Calculated properties

Ga2Al3P4As (space group R3m) by GFN1-xTB (tight binding) (remark: without LO-TO splitting) => highest-frequency Γ mode without LO–TO splitting 423 cm⁻¹
Li2O3Si (space group Cmc21), under biaxial strain of -2.4% in the (001) plane by PET-MAD-S 1.6+D3(BJ) (machine-learned potential) => cell volume per atom 9.2 Å3/atom; vs expt.: unstrained Li2O3Si (Cmc21): volume 9.83 Å³/atom (298 K, diffraction)